DFT results

Crystal, Symmetry, Functional, Remark, Result, measured
β-manganese(IV) oxide, -, PW91, not the ground state, cell volume per atom 10 A^3/atom, volume = 9.25 Å³/atom (diffraction)
monoclinic ordered In₀.₂Ga₀.₈P, "Cm, no. 8", HSE06@PBE, -, calculated energy gap 2.2 eV, -
Ti4CoAl7, Pmmm, MACE-MPA-0 (machine-learned potential), not the ground state, bulk modulus K 134 GPa, -
orthorhombic Y₂Mn₂AlSb, "Amm2, no. 38", MACE-MPA-0 (machine-learned potential), without LO-TO splitting, highest optical phonon frequency at Γ 240 cm-1, -